Computed values

We ran PET-OMat-S (machine-learned potential) on tetragonal Rh-In compound RhIn₃ (space group P4₂/mnm, no. 136) (+1.5% equibiaxial strain in (110)) and found that its volume is 23.4 Å³ per atom.
We ran vdW-DF-cx on HfMoZr2Si4 (space group Pmmm) (on the lattice of HfMoW2Si4) and found that its computed electronic band gap is 0.00 eV.
We ran EAM (force field) on orthorhombic Fe-Pt compound Fe₃Pt (space group Immm, no. 71) and found that its volume is 11.6 Å³ per atom. In the lab, Fe3Pt (Pm-3m) shows a volume of 12.97 Å³/atom (diffraction).
When tetragonal Sr-Mn-Al compound SrMnAl₆ (space group P4/mmm, no. 123) is calculated with DFT-r2SCAN, the N(E) within ~0.2 eV of E_F is 0.363 states/eV per atom, the spin polarisation near the Fermi level is -16.00 %, the maximum local spin moment is 3.196 μB and the μ_orb of the most magnetic element is 0.007 μB.
When tetragonal barium lead ruthenium germanide (BaPbRuGe₂) (space group I4mm, no. 107) is calculated with DFT-r2SCAN, the N(E) within ~0.2 eV of E_F is 0.643 states/eV per atom.
When tetragonal Sc-Co-Sn compound Sc₅Co₄Sn (space group P4/mmm, no. 123) is calculated with DFT-r2SCAN (remark: doubtful: it relaxed to a cell whose proportions differ from the given one's by over 8%), the N(E) within ~0.2 eV of E_F is 0.321 states/eV per atom, the spin polarisation near the Fermi level is 28.53 %, the Voigt–Reuss–Hill shear modulus is 56.76 GPa, the E_Hill is 141.4 GPa, the elastic tensor component C11 is 169.7 GPa and the elastic tensor component C12 is 44.58 GPa.
When orthorhombic Zr-Ti-Au compound Zr₂Ti₂Au (space group Cmmm, no. 65) is calculated with DFT-HSE06, the volume is 19.6 Å³ per atom.
When NbMo2O6 (space group P42/mnm) (-1.5% biaxial strain in the (100) plane) is calculated with DFT-r2SCAN, the unit-cell parameter c is 8.411 angstrom, the mass per unit volume is 6.242 g cm⁻³, the average nearest-neighbour interatomic distance is 1.976 angstrom, the minimum distance from O to its nearest neighbors is 1.938 angstrom, the distance from O to its farthest first-shell neighbor is 2.103 angstrom and the ε_zz (z normal to the (100) plane) is 1.766 %.
When cubic trimanganese silicide (space group Pm-3n, no. 223) is calculated with DFT-PBEsol, the N(E) within ~0.2 eV of E_F is 1.392 states/eV per atom, the spin polarisation near the Fermi level is 36.07 % and the maximum local spin moment is 0.540 μB. Measurements on Mn3Si (D0_3, Fm-3m) find an ordered moment of 0.19 μB (for Mn, 4.2 K, B/D sites).
When Sr3PbS4 (space group P4/mmm) is calculated with PET-OMat-S+D3(BJ) (machine-learned potential), the elastic tensor component C44 is 22.16 GPa, the Poisson's ratio from the Hill-averaged bulk and shear moduli is 0.244, the polycrystalline P-wave velocity is 4.548 km/s, the transverse wave speed c_T in a polycrystalline solid is 2.646 km/s and the Debye temperature Θ_D from the average sound velocity is 292.4 K.
We ran PET-OMat-S (machine-learned potential) on trigonal sodium lithium niobium selenide (NaLiNb₂Se₄) (space group P-3m1, no. 164) and found that its ΔE_f is -1.06 eV per atom.
We ran DFT-r2SCAN on orthorhombic titanium silicide (Ti₂Si) (space group Cmcm, no. 63) and found that its N(E) within ~0.2 eV of E_F is 0.877 states/eV per atom.
When rhombohedral cadmium rhodium fluoride (CdRhF₆) (space group R-3, no. 148) is calculated with DFT-HSE06, the magnetization M is 0.12 μ_B/atom.
We ran DFT-HSE06 on hexagonal Ti-Al compound Ti₅Al₄ (space group P6₃/mcm, no. 193) (keeping the Zr₅Al₄ lattice) and found that its N(E) within ~0.4 eV of E_F is 0.633 states/eV per atom, its spin polarisation near the Fermi level is -6.53 % and its maximum local spin moment is 1.063 μB.
When tetragonal Sc-Au-Zn compound Sc₃Au₂Zn (space group P4/mmm, no. 123) is calculated with SevenNet-l3i5 (machine-learned potential) (remark: without LO-TO splitting), the highest optical phonon frequency at Γ is 214 cm^-1.
When BaCaAl4O8 (space group Pm) (-2.25% biaxial strain in the (100) plane, other dimensions held) is calculated with EV93, the photon energy at which the absorption coefficient reaches 10 μm⁻¹ is 6.069 eV, the spectral reflectance at 589 nm is 8.839 %, the index of refraction at 589 nm is 1.846, the extinction coefficient at 589 nm is 0.000, the index of refraction at 193 nm is 2.210 and the extinction coefficient at 193 nm is 0.225.